Within PBEsol, Ta₃HfC₄ [No. 123] is found to have an average volume per atom of 11.2 Å³ per atom.

BaRu2P2 [I4/mmm] was studied in PBEsol, where its near-Fermi-level density of states (DOS, window half-width ≈ 0.2 eV) equals 0.323 states/eV per atom, its directionally averaged bare plasma frequency equals 3.382 eV, its intraband plasma energy for polarisation parallel to the basal plane equals 3.600 eV, its Drude plasma energy ħω_p along the c axis equals 2.899 eV, its ρ0λ averaged over transport directions equals 22.89 10⁻¹⁶ Ω m² and its (ρλ)_ab equals 20.92 10⁻¹⁶ Ω m².

Within r2SCAN, CaF2-type NiSi₂ (at p = 8 GPa) is found to have an average volume per atom of 12.4 Å³ per atom. As measured, NiSi2 (Fm-3m) at ambient pressure has a volume of 13.17 Å³/atom (diffraction).

cubic CdTe [No. 216] ((001) in-plane biaxial strain of +1.5%) was studied in revPBE+D3(BJ), where its average volume per atom equals 34.4 Å³ per atom. In experiments on unstrained CdTe (F-43m), the volume is 34.01 Å³/atom (diffraction).

Within PBEsol, HfTa₂C₃ [No. 164] (remark: without LO-TO splitting) is found to have a highest phonon wavenumber at q = 0 (without LO–TO splitting) of 662 cm⁻¹.

Within PET-MAD-S 1.6 (machine-learned potential), periclase (MgO) (under +1.12% shear between [001] and [110]) is found to have a strain energy per atom of 0.579 meV atom⁻¹ and a stress in shear of 1.773 GPa.

HfTi3 [Pm-3m] was studied in PET-OMAD-S (machine-learned potential), where its largest normal-mode wavenumber at the simulation cell's Brillouin-zone center equals 187.0 cm⁻¹ and its enthalpy of mixing ΔH_mix with respect to pure Fm3̄m hafnium and Fm3̄m titanium equals 18.22 meV atom⁻¹.

rutile GeO₂ was studied in PBEsol, where its polycrystalline shear modulus in the Voigt-Reuss-Hill approximation equals 132.4 GPa, its polycrystalline Young's modulus (Hill) equals 333.2 GPa, its elastic stiffness constant C11 equals 290.9 GPa, its elastic stiffness constant C12 equals 172.3 GPa and its elastic stiffness constant C13 equals 166.7 GPa. Experiment gives it a shear modulus of 150.9 GPa (rutile, 293 K, Hill average of single-crystal elastic constants, ultrasonic pulse), a Young's modulus of 378 GPa (tetragonal, isotropic average), a C11 of 337.2 GPa (single crystal, ultrasonics), a C12 of 188.2 GPa (rutile structure, 298 K) and a C13 of 187.4 GPa (rutile structure, 298 K).

BaSe [No. 225] (with the lattice vectors of PbSe) was studied in HSE06, where its calculated band gap Eg equals 2.28 eV. Experiment gives unstrained BaSe (NaCl type, Fm-3m) a band gap of 3.42 eV (single crystal, 2 K, indirect, X conduction band to Gamma valence band).

Within PBE+D3, rocksalt LaS is found to have an average volume per atom of 24.7 Å³ per atom. Experiment gives it a volume of 24.24 Å³/atom (diffraction).

Within r2SCAN, TaWN [No. 156] is found to have an enthalpy of formation of -0.37 eV/atom.

Within PBEsol, SrPb₃ [No. 221] (remark: doubtful) is found to have a near-Fermi-level density of states (DOS, window half-width ≈ 0.4 eV) of 0.460 states/eV per atom.

Cd₃PbF₈ [No. 221] was studied in PBE, where its enthalpy of formation equals -2.21 eV/atom.

VTaC₂ [No. 187] was studied in PBEsol, where its B0 equals 259 GPa.

ε-TiH2 [I4/mmm] (at 5 GPa) was studied in PBEsol, where its (V − V0)/V0 equals -3.110 %.

LuRu₂Si₂ [No. 139] was studied in PBEsol, where its volumetric mass density equals 9.046 g/cc, its ⟨dNN⟩ equals 2.504 angstrom, its cell parameter a equals 4.114 angstrom, its cell length c equals 9.398 angstrom and its avg. NN distance at the Lu site (18 neighbors) equals 3.176 angstrom. Measurements on it find a = 4.131, c = 9.411 Å (diffraction).

Within PBEsol, strontiofluorite (SrF₂) is found to have a cell parameter a of 5.751 angstrom, a volumetric mass density of 4.387 g/cc, a ⟨dNN⟩ of 2.490 angstrom, a smallest first-neighbour distance of fluorine of 2.490 angstrom and a distance from F to its farthest first-shell neighbor of 2.490 angstrom. In experiments on it, a = 5.78 Å and the density is 4.24 g/cm³ (theoretical full density).

Within PBEsol, ordered Sc₀.₅In₀.₂₅Ga₀.₂₅N [No. 65] is found to have an enthalpy of formation of -0.99 eV/atom.

Within PET-OMat-S (machine-learned potential), BH₃ [No. 221] is found to have an enthalpy of formation of 0.39 eV/atom.

Ti₃CN₂ [No. 139] was studied in PBEsol, where its near-Fermi-level density of states (DOS, window half-width ≈ 0.2 eV) equals 0.344 states/eV per atom, its directionally averaged bare plasma frequency equals 6.268 eV, its intraband plasma energy for polarisation parallel to the basal plane equals 6.755 eV, its Drude plasma energy ħω_p along the c axis equals 5.156 eV, its ρ0λ averaged over transport directions equals 8.289 10⁻¹⁶ Ω m² and its (ρλ)_ab equals 7.282 10⁻¹⁶ Ω m².

ZnTe [No. 216] (uniaxial strain ∥ [111]: +2%) was studied in PET-MAD-S 1.6 (machine-learned potential), where its average volume per atom equals 28.8 Å³ per atom. As measured, unstrained ZnTe (F-43m) has a volume of 28.08 Å³/atom (diffraction).

β-SiC ((001) in-plane biaxial strain of -2.4%) was studied in PBEsol+D3(BJ), where its electron band mass equals 0.28 m₀. Experimentally, unstrained SiC (3C, F-43m) has an electron mass of 0.32 m_e (conductivity).

Within PBEsol, NbAs [No. 109] is found to have a polycrystalline shear modulus in the Voigt-Reuss-Hill approximation of 95.37 GPa, a polycrystalline Young's modulus (Hill) of 242.6 GPa, an elastic stiffness constant C11 of 290.8 GPa, an elastic stiffness constant C12 of 154.8 GPa, an elastic stiffness constant C13 of 122.1 GPa and an elastic stiffness constant C33 of 235.3 GPa.

Ni₂AgGe [No. 225] was studied in PBEsol, where its enthalpy of formation equals -0.04 eV/atom.